Computed values

Measurements on Co2B (I4/mcm) find a volume of 8.85 Å³/atom (diffraction) and a density of 8100 kg/m³. Co₂B [I4/mcm] was studied in DFT-r2SCAN, where its zero point swelling equals 0.74 % of volume, its volume at 300 K equals 8.71 Å³/atom, its density at 300 K equals 8.18 g/cm³, its static bulk modulus equals 277 GPa, its bulk modulus at 0 K equals 269 GPa and its bulk modulus at 300 K equals 264 GPa. When Nb3Se4 (P63/m) is measured, the volume is 21.48 Å³/atom (diffraction). Nb₃Se₄ [P6₃/m] was studied in DFT-r2SCAN, where its zero point swelling equals 0.35 % of volume, its volume at 300 K equals 22.23 Å³/atom, its density at 300 K equals 6.35 g/cm³, its static bulk modulus equals 74 GPa, its bulk modulus at 0 K equals 73 GPa and its bulk modulus at 300 K equals 71 GPa. Measurements on FeLaGe3 (I4mm) find a volume of 19.01 Å³/atom (295 K, diffraction). FeLaGe₃ [I4mm] was studied in DFT-r2SCAN, where its zero point swelling equals 0.46 % of volume, its volume at 300 K equals 19.49 Å³/atom, its density at 300 K equals 7.03 g/cm³, its static bulk modulus equals 83 GPa, its bulk modulus at 0 K equals 81 GPa and its bulk modulus at 300 K equals 78 GPa. Experiment gives PtHf (Pm-3m) a volume of 16.85 Å³/atom (diffraction). Within DFT-r2SCAN, CrB-type PtHf is found to have a zero point swelling of 0.20 % of volume, a volume at 300 K of 18.79 Å³/atom, a density at 300 K of 16.50 g/cm³, a static bulk modulus of 186 GPa, a bulk modulus at 0 K of 184 GPa and a bulk modulus at 300 K of 181 GPa. Experiment gives Sn3Sc5 (P63/mcm) a volume of 22.85 Å³/atom (diffraction). Sn₃Sc₅ [P6₃/mcm] was studied in DFT-r2SCAN, where its zero point swelling equals 0.41 % of volume, its volume at 300 K equals 23.67 Å³/atom, its density at 300 K equals 5.09 g/cm³, its static bulk modulus equals 76 GPa, its bulk modulus at 0 K equals 75 GPa and its bulk modulus at 300 K equals 73 GPa. Co₂₁Ge₂B₆ [Fm-3m] was studied in DFT-r2SCAN, where its zero point swelling equals 0.77 % of volume, its volume at 300 K equals 9.79 Å³/atom, its density at 300 K equals 8.46 g/cm³, its static bulk modulus equals 233 GPa, its bulk modulus at 0 K equals 225 GPa and its bulk modulus at 300 K equals 218 GPa. Within DFT-r2SCAN, InRhCa [Pnma] is found to have a zero point swelling of 0.39 % of volume, a volume at 300 K of 22.07 Å³/atom, a density at 300 K of 6.47 g/cm³, a static bulk modulus of 76 GPa, a bulk modulus at 0 K of 75 GPa and a bulk modulus at 300 K of 73 GPa. Within DFT-r2SCAN, IrCaSr₃O₆ [R-3c] is found to have a zero point swelling of 0.72 % of volume, a volume at 300 K of 14.47 Å³/atom, a density at 300 K of 6.17 g/cm³, a static bulk modulus of 113 GPa, a bulk modulus at 0 K of 110 GPa and a bulk modulus at 300 K of 107 GPa. As measured, CrB4 (Pnnm) has a density of 4.25 g/cm³ (orthorhombic) and a bulk modulus of 232 GPa. As measured, CrB4 (Immm) has a volume of 7.45 Å³/atom (diffraction). Within DFT-r2SCAN, CrB4 [Pnnm] is found to have a zero point swelling of 1.10 % of volume, a volume at 300 K of 7.39 Å³/atom, a density at 300 K of 4.28 g/cm³, a static bulk modulus of 273 GPa, a bulk modulus at 0 K of 263 GPa and a bulk modulus at 300 K of 261 GPa. ZrGe [Pnma] was studied in DFT-r2SCAN, where its zero point swelling equals 0.38 % of volume, its volume at 300 K equals 18.98 Å³/atom, its density at 300 K equals 7.17 g/cm³, its static bulk modulus equals 131 GPa, its bulk modulus at 0 K equals 129 GPa and its bulk modulus at 300 K equals 126 GPa. PtNi₃Si₄ [P2₁/m] was studied in DFT-r2SCAN, where its zero point swelling equals 0.56 % of volume, its volume at 300 K equals 12.86 Å³/atom, its density at 300 K equals 7.80 g/cm³, its static bulk modulus equals 182 GPa, its bulk modulus at 0 K equals 178 GPa and its bulk modulus at 300 K equals 174 GPa. Experimentally, LaPtGe (I41md) has a bulk modulus of 144 GPa (tetragonal, non-centrosymmetric ordered alpha-ThSi2 type, 300 K, high-pressure synchrotron powder XRD). Within DFT-r2SCAN, LaPtGe [I41md] is found to have a zero point swelling of 0.26 % of volume, a volume at 300 K of 23.27 Å³/atom, a density at 300 K of 9.67 g/cm³, a static bulk modulus of 107 GPa, a bulk modulus at 0 K of 106 GPa and a bulk modulus at 300 K of 103 GPa. As measured, Zr5Te4 (I4/m) has a volume of 24.74 Å³/atom (293 K, diffraction). Zr₅Te₄ [I4/m] was studied in DFT-r2SCAN, where its zero point swelling equals 0.32 % of volume, its volume at 300 K equals 25.71 Å³/atom, its density at 300 K equals 6.94 g/cm³, its static bulk modulus equals 72 GPa, its bulk modulus at 0 K equals 71 GPa and its bulk modulus at 300 K equals 69 GPa. As measured, IrSr4O6 (R-3c) has a volume of 14.79 Å³/atom (diffraction). IrSr₄O₆ [R-3c] was studied in DFT-r2SCAN, where its zero point swelling equals 0.70 % of volume, its volume at 300 K equals 15.02 Å³/atom, its density at 300 K equals 6.42 g/cm³, its static bulk modulus equals 106 GPa, its bulk modulus at 0 K equals 103 GPa and its bulk modulus at 300 K equals 100 GPa. Within DFT-r2SCAN, Ni3Cu [Pm-3m] is found to have a zero point swelling of 0.57 % of volume, a volume at 300 K of 10.83 Å³/atom, a density at 300 K of 9.19 g/cm³, a static bulk modulus of 205 GPa, a bulk modulus at 0 K of 200 GPa and a bulk modulus at 300 K of 194 GPa. In experiments on CrB (I41/amd), the density is 6200 kg/m³ (tetragonal). In experiments on CrB (Cmcm), the volume is 8.55 Å³/atom (diffraction) and the bulk modulus is 269 GPa (powder, X-ray diffraction under hydrostatic compression). Within DFT-r2SCAN, tetragonal CrB is found to have a zero point swelling of 0.93 % of volume, a volume at 300 K of 8.34 Å³/atom, a density at 300 K of 6.25 g/cm³, a static bulk modulus of 259 GPa, a bulk modulus at 0 K of 247 GPa and a bulk modulus at 300 K of 243 GPa. When AlFe2B2 (Cmmm) is measured, the volume is 9.28 Å³/atom (diffraction) and the bulk modulus is 162.4 GPa (298 K, mechanical resonance). Within DFT-r2SCAN, AlFe₂B₂ [Cmmm] is found to have a zero point swelling of 0.82 % of volume, a volume at 300 K of 9.16 Å³/atom, a density at 300 K of 5.81 g/cm³, a static bulk modulus of 228 GPa, a bulk modulus at 0 K of 221 GPa and a bulk modulus at 300 K of 219 GPa. Ni₃MgB₂ [P6₄22] was studied in DFT-r2SCAN, where its zero point swelling equals 0.84 % of volume, its volume at 300 K equals 9.94 Å³/atom, its density at 300 K equals 6.18 g/cm³, its static bulk modulus equals 207 GPa, its bulk modulus at 0 K equals 200 GPa and its bulk modulus at 300 K equals 197 GPa. Measurements on ZrSi2 (Cmcm) find a volume of 16.71 Å³/atom (diffraction) and a density of 4.88 g/cm³ (orthorhombic, theoretical density). ZrSi2 [Cmcm] was studied in DFT-r2SCAN, where its zero point swelling equals 0.53 % of volume, its volume at 300 K equals 16.92 Å³/atom, its density at 300 K equals 4.82 g/cm³, its static bulk modulus equals 127 GPa, its bulk modulus at 0 K equals 125 GPa and its bulk modulus at 300 K equals 123 GPa. Within DFT-r2SCAN, RhMg₂ [I4/mmm] is found to have a zero point swelling of 0.63 % of volume, a volume at 300 K of 17.09 Å³/atom, a density at 300 K of 4.91 g/cm³, a static bulk modulus of 62 GPa, a bulk modulus at 0 K of 60 GPa and a bulk modulus at 300 K of 58 GPa. Within DFT-r2SCAN, Sc4Co7Ge6 [Im-3m] is found to have a zero point swelling of 0.54 % of volume, a volume at 300 K of 14.16 Å³/atom, a density at 300 K of 7.09 g/cm³, a static bulk modulus of 140 GPa, a bulk modulus at 0 K of 137 GPa and a bulk modulus at 300 K of 132 GPa. In the lab, PtGe (Pnma) shows a volume of 16.14 Å³/atom (diffraction). Within DFT-r2SCAN, MnP-type PtGe is found to have a zero point swelling of 0.34 % of volume, a volume at 300 K of 16.61 Å³/atom, a density at 300 K of 13.38 g/cm³, a static bulk modulus of 159 GPa, a bulk modulus at 0 K of 156 GPa and a bulk modulus at 300 K of 150 GPa. Experiment gives Ti (P63/mmc) a volume of 17.66 Å³/atom (diffraction), a density of 4.5 g/cm³ (wire) and a bulk modulus of 105.1 GPa (α (hcp)). Within DFT-r2SCAN, alpha-Ti [P63/mmc] is found to have a zero point swelling of 0.34 % of volume, a volume at 300 K of 17.44 Å³/atom, a density at 300 K of 4.56 g/cm³, a static bulk modulus of 117 GPa, a bulk modulus at 0 K of 116 GPa and a bulk modulus at 300 K of 114 GPa. When V3B4 (Immm) is measured, the volume is 8.62 Å³/atom (295 K, diffraction) and the density is 5.44 g/cm³ (D7b, orthorhombic, calculated from the unit cell). V3B4 [Immm] was studied in DFT-r2SCAN, where its zero point swelling equals 0.85 % of volume, its volume at 300 K equals 8.53 Å³/atom, its density at 300 K equals 5.45 g/cm³, its static bulk modulus equals 289 GPa, its bulk modulus at 0 K equals 281 GPa and its bulk modulus at 300 K equals 279 GPa. Zr5AgSb3 [P63/mcm] was studied in DFT-r2SCAN, where its zero point swelling equals 0.31 % of volume, its volume at 300 K equals 21.66 Å³/atom, its density at 300 K equals 7.92 g/cm³, its static bulk modulus equals 120 GPa, its bulk modulus at 0 K equals 119 GPa and its bulk modulus at 300 K equals 116 GPa. Measurements on MgNiGe (Pnma) find a volume of 15.25 Å³/atom (293 K, diffraction). Within DFT-r2SCAN, MgNiGe [Pnma] is found to have a zero point swelling of 0.63 % of volume, a volume at 300 K of 15.17 Å³/atom, a density at 300 K of 5.68 g/cm³, a static bulk modulus of 106 GPa, a bulk modulus at 0 K of 103 GPa and a bulk modulus at 300 K of 100 GPa. Within DFT-r2SCAN, Ti₈CN₇ [Fm-3m] is found to have a zero point swelling of 0.75 % of volume, a volume at 300 K of 9.66 Å³/atom, a density at 300 K of 5.30 g/cm³, a static bulk modulus of 291 GPa, a bulk modulus at 0 K of 283 GPa and a bulk modulus at 300 K of 280 GPa. Within DFT-r2SCAN, Hf3Zn3N [Fd-3m] is found to have a zero point swelling of 0.44 % of volume, a volume at 300 K of 15.37 Å³/atom, a density at 300 K of 11.51 g/cm³, a static bulk modulus of 148 GPa, a bulk modulus at 0 K of 146 GPa and a bulk modulus at 300 K of 142 GPa. When Mg4Ir7As6 (Im-3m) is measured, the volume is 15.53 Å³/atom (diffraction). Within DFT-r2SCAN, Mg4Ir7As6 [Im-3m] is found to have a zero point swelling of 0.39 % of volume, a volume at 300 K of 15.89 Å³/atom, a density at 300 K of 11.63 g/cm³, a static bulk modulus of 173 GPa, a bulk modulus at 0 K of 170 GPa and a bulk modulus at 300 K of 165 GPa. Experimentally, Hf (P63/mmc) has a volume of 22.38 Å³/atom (diffraction), a density of 13.3 g/cm³ (hcp (A3 type), 293 K, X-ray density) and a bulk modulus of 109 GPa (hcp, polycrystal, 298 K). Within DFT-r2SCAN, hcp Hf is found to have a zero point swelling of 0.16 % of volume, a volume at 300 K of 22.49 Å³/atom, a density at 300 K of 13.18 g/cm³, a static bulk modulus of 110 GPa, a bulk modulus at 0 K of 110 GPa and a bulk modulus at 300 K of 109 GPa. Sc₈Te [P-62m] was studied in DFT-r2SCAN, where its zero point swelling equals 0.41 % of volume, its volume at 300 K equals 24.72 Å³/atom, its density at 300 K equals 3.64 g/cm³, its static bulk modulus equals 60 GPa, its bulk modulus at 0 K equals 59 GPa and its bulk modulus at 300 K equals 58 GPa. Measurements on AlTi2N (P63/mmc) find a density of 4.31 g/cm³ (hexagonal H phase, 298 K, calculated from lattice parameters) and a bulk modulus of 169 GPa (powder, synchrotron X-ray diffraction in a diamond anvil cell to about 50 GPa). AlTi₂N [P6₃/mmc] was studied in DFT-r2SCAN, where its zero point swelling equals 0.66 % of volume, its volume at 300 K equals 13.19 Å³/atom, its density at 300 K equals 4.30 g/cm³, its static bulk modulus equals 167 GPa, its bulk modulus at 0 K equals 163 GPa and its bulk modulus at 300 K equals 161 GPa.